Task: estimate the revPBE result for ordered Hf$_{0.75}$Ti$_{0.25}$O$_2$ (P2/m) (on the lattice of Hf3ZrO8).
Answer: calculated bandgap 2.15 eV

Q: What does DFT (PBE) give for Ta$_3$SbO$_{10}$ (Pm)?
A: The calculated bandgap is 1.08 eV.

In the lab, unstrained CdGa2S4 (I-4) shows a band gap of 3.44 eV (single crystal, photoelectric measurements).
Q: What does HSE06@PBE give for CdGa$_2$S$_4$ (Fd$\bar{3}$m) (-1.2% uniaxial strain along [001])?
A: The calculated bandgap is 2.35 eV.

Experiment gives unstrained SiC (3C, F-43m) a band gap of 2.39 eV.
Task: estimate the GW (G₀W₀@LDA) result for 3C-SiC (F-43m) (-1% biaxial strain in the (001) plane).
Answer: calculated bandgap 2.17 eV

Q: What does optB86b-vdW give for WTaSe3Te (P3m1) (-2.4% uniaxial strain along [11-20])?
A: The calculated bandgap is 0.00 eV.

In experiments on AlP (F-43m), the band gap is 2.45 eV (300 K).
Q: What does HSE06@PBE give for cubic AlP?
A: The calculated bandgap is 2.35 eV.

Q: What does hybrid DFT (HSE06) give for GeHf$_3$O$_8$ (C2) (+3.38% shear strain between [001] and [010])?
A: The calculated bandgap is 5.99 eV.

Task: estimate the DFT (PBE) result for Hf$_3$N$_2$ (R3m).
Answer: calculated bandgap 0.00 eV

Task: estimate the DFT (LDA) result for HfZrNbN$_3$ (Imm2) (+2% uniaxial strain along [100], other dimensions held).
Answer: calculated bandgap 0.00 eV

Task: estimate the rSCAN result for Li4In2GaBi (R-3m).
Answer: calculated bandgap 0.00 eV

Q: What does LAK give for LaLuF6 (P2/m) (on the lattice of YLuF6)?
A: The calculated bandgap is 7.31 eV.

In experiments on unstrained TiGe2 (Fddd), the band gap is 0 eV (metallic, no gap).
Q: What does DFT (PBEsol) give for C54 TiGe$_2$ (Fddd) (+3.6% shear strain between [010] and [001])?
A: The calculated bandgap is 0.00 eV.

Experimentally, Ba2BiTaO6 (R-3) has a band gap of 3.2 eV (film, 40 nm, optical absorption).
Task: estimate the DFT (r2SCAN) result for Ba2BiTaO6 (I4/m) (on the lattice of Sr2BiTaO6).
Answer: calculated bandgap 2.77 eV

Experimentally, WSe2 (P63/mmc) has a band gap of 1.2 eV (n-type).
Task: estimate the PBE0@PBE result for 2H-WSe$_2$ (+1.5% biaxial strain in the (0001) plane).
Answer: calculated bandgap 1.90 eV

In experiments on RbF (Fm-3m), the band gap is 10.4 eV.
Task: estimate the DFT (LDA) result for RbF (Fm$\bar{3}$m) (remark: doubtful).
Answer: calculated bandgap 5.67 eV

Q: What does DFT (PBEsol) give for La$_2$ScAlO$_6$ (I4/m) (-0.8% biaxial strain in the (001) plane)?
A: The calculated bandgap is 3.37 eV.

Q: What does DFT (PBEsol) give for α-quartz-type CO$_2$?
A: The calculated bandgap is 6.12 eV.

Task: estimate the DFT (PBEsol) result for ordered Cd$_{0.5}$Zn$_{0.5}$WO$_4$ (P2) (+3% biaxial strain in the (100) plane).
Answer: calculated bandgap 2.80 eV

Q: What does PBEsol0 give for ordered Sn$_{0.5}$Ge$_{0.5}$S$_{0.25}$Se$_{0.75}$ (Pm) (+2.4% uniaxial strain along [100], other dimensions held) (remark: doubtful: the k-points may have missed a band edge, or a crossing of bands)?
A: The calculated bandgap is 1.85 eV.

Task: estimate the r²SCAN+D3(BJ) result for SbBN$_2$ (R3).
Answer: calculated bandgap 2.88 eV

Q: What does DFT (PBE) give for In3Al2As4Sb (Cm)?
A: The calculated bandgap is 0.34 eV.

Q: What does mBJ give for Pb3Ti2SnO9 (Cm) (-3% uniaxial strain along [001], other dimensions held)?
A: The calculated bandgap is 2.93 eV.

Measurements on unstrained CsNbWO6 (alloy, Fd-3m) find a band gap of 3.5 eV (diffuse reflectance).
Q: What does r²SCANh give for CsNbWO$_6$ (Imma) (+4.5% biaxial strain in the (100) plane, other dimensions held)?
A: The calculated bandgap is 3.62 eV.

Task: estimate the HSE06@PBE result for ordered Hf$_{0.5}$Zr$_{0.5}$SSe (C2) (C2 order with 67% unlike pairs).
Answer: calculated bandgap 2.74 eV

Task: estimate the DFT (PBE) result for PbMnSe$_2$ (I4$_1$/amd) (on the lattice of CaMnSe2).
Answer: calculated bandgap 0.00 eV

Measurements on KTa0.5Nb0.5O3 (alloy) at ambient pressure find a band gap of 3.6 eV.
Task: estimate the HSE06@PBE result for ordered KTa$_{0.5}$Nb$_{0.5}$O$_3$ (P4/mmm) (at 10 GPa).
Answer: calculated bandgap 3.53 eV

In experiments on Ge2SSe (alloy, Pnma), the band gap is 1.38 eV (polarised absorption and photoreflectance).
Task: estimate the HSE06@PBE result for Ge2SSe (P21/m).
Answer: calculated bandgap 1.42 eV

Measurements on unstrained Ti3Nb (phase not stated) find a band gap of 0 eV (a metal, no gap).
Task: estimate the DFT (PBE) result for Ti$_3$Nb (Imm2) (-3% biaxial strain in the (100) plane, other dimensions held).
Answer: calculated bandgap 0.00 eV

Task: estimate the SCAN result for MoRu$_2$Ir$_2$Al$_4$ (P3m1) (+3% uniaxial strain along [0001]).
Answer: calculated bandgap 0.00 eV

Q: What does DFT (PBEsol) give for Ga$_3$B$_2$Sb$_5$ (R3m)?
A: The calculated bandgap is 0.00 eV.

Experimentally, unstrained BaSiN2 (Cmce) has a band gap of 4.1 eV (powder, diffuse reflectance).
Q: What does optB88-vdW give for BaSiN$_2$ (P$\bar{6}$m2) (on the lattice of PbSiN2)?
A: The calculated bandgap is 0.00 eV.

Q: What does DFT (PBEsol) give for Cr3ZrCN3 (P3m1) (on the lattice of Cr3RuCN3)?
A: The calculated bandgap is 0.00 eV.